{"compound": "intermetallic CoPt2Ni5", "space_group": "I4/mmm", "system": "+0.75% strain applied along the [001] axis", "method": "OFR2", "density of states N(E) averaged over approximately E_F ± 0.2 eV [states/eV per atom]": 1.152, "degree of spin polarisation around E_F [%]": -66.14, "max. atomic spin moment m_s [μ_B]": 1.949}
{"compound": "ilmenite zinc metastannate", "method": "PBE0@PBE", "computed bandgap energy [eV]": 4.04, "measured": "band gap 3.7 eV (powder, optical absorption)"}
{"compound": "C20H16Br2", "space_group": "P-1", "system": "+1.6% biaxial strain in (001), no Poisson relaxation", "method": "r2SCAN+rVV10", "remark": "doubtful", "hole effective mass m_h* harmonically averaged over directions [m₀]": 5.543}
{"compound": "ordered SnS0.25Se0.5Te0.25", "space_group": "P4mm", "method": "PET-MAD-S 1.6 (machine-learned potential)", "softest optical mode frequency at q = 0 (negative if unstable) [cm-1]": -105.8}
{"compound": "hexagonal cadmium selenide", "method": "rev-vdW-DF2", "G_VRH [GPa]": 13.27, "VRH-averaged elastic modulus E [GPa]": 36.46, "ΔE relative to the NiAs-type structure [meV/atom]": -108.0, "VRH Poisson's ratio": 0.374, "v_L (polycrystal) [km s⁻¹]": 3.473, "measured": "shear modulus 15.3 GPa, Young's modulus 42 GPa, Poisson's ratio 0.37, longitudinal speed of sound 3.63 km/s"}
{"compound": "GaNbO4", "space_group": "C2/m", "method": "hybrid DFT (HSE06)", "shortest O–neighbor distance in the first coordination shell [angstrom]": 1.783, "longest O–X distance (X = first-shell neighbor) [angstrom]": 2.173}
{"compound": "intermetallic Fe5Co6In", "space_group": "Immm", "system": "under biaxial strain of +0.8% in the (001) plane", "method": "BEEF-vdW", "density of states N(E) averaged over approximately E_F ± 0.4 eV [states/eV per atom]": 0.779, "degree of spin polarisation around E_F [%]": -59.02, "max. atomic spin moment m_s [μ_B]": 2.793}
{"compound": "C54 RuAl2", "method": "optB88-vdW", "average volume per atom [Å³/atom]": 14.1}
{"compound": "antiperovskite tetracobalt nitride", "method": "GAM", "density of states N(E) averaged over approximately E_F ± 0.2 eV [states/eV per atom]": 1.317, "degree of spin polarisation around E_F [%]": -87.27, "max. atomic spin moment m_s [μ_B]": 2.021, "measured": "Co4N (Pm-3m): ordered moment 1.75 μB (film, for Co, 17 K, polarised neutron reflectivity at 0.5 T)"}
{"compound": "Bi3 Fe3 O12 Pb1 Ti1", "space_group": "R3", "method": "DFT (r2SCAN)", "remark": "doubtful", "hole effective mass m_h* harmonically averaged over directions [m₀]": 1.413}
{"compound": "intermetallic Ca2MgPd4Al3", "space_group": "P-4m2", "method": "hybrid DFT (HSE06)", "density of states N(E) averaged over approximately E_F ± 0.2 eV [states/eV per atom]": 0.352}
{"compound": "intermetallic MnCoFe2Ni2", "space_group": "P2/m", "method": "PBEsol+SOC", "density of states N(E) averaged over approximately E_F ± 0.2 eV [states/eV per atom]": 1.270, "max. atomic spin moment m_s [μ_B]": 2.221, "magnitude of the largest atomic orbital magnetic moment [μ_B]": 0.043}
{"compound": "Cs3RbF4", "space_group": "Im-3m", "method": "PET-MAD-S 1.6 (machine-learned potential)", "formation enthalpy [eV/atom]": -2.81}
{"compound": "C4Cl3CoO4Ge", "space_group": "R3", "system": "at 1.5 GPa", "method": "r2SCAN+D3(BJ)", "softest optical mode frequency at q = 0 (negative if unstable) [cm-1]": 71.20}
{"compound": "intermetallic Sr5Ag", "space_group": "P4/mmm", "method": "r2SCAN+SOC", "density of states N(E) averaged over approximately E_F ± 0.2 eV [states/eV per atom]": 1.073}
{"compound": "SrLi2InGe", "space_group": "I4mm", "method": "WC", "remark": "doubtful: it includes the strain energy of another functional's geometry", "formation enthalpy [eV/atom]": -0.40}